DFT results

1. Pd3Ni3GeSi2 [No. 174], (0001) plane strained biaxially by -2%: DFT (PBEsol) mean atomic volume 12.5 Å³/atom
2. LiInCo4Se8 [No. 216]: PET-OMat-S (machine-learned potential) mean atomic volume 20.0 Å³/atom
3. PbSc2ZrO6 [No. 121]: DFT (PBEsol) mean atomic volume 12.4 Å³/atom
4. NiFe [No. 221]: PET-OMat-S (machine-learned potential) mean atomic volume 11.4 Å³/atom; vs expt.: NiFe (P4/mmm): volume = 11.49 Å³/atom (diffraction)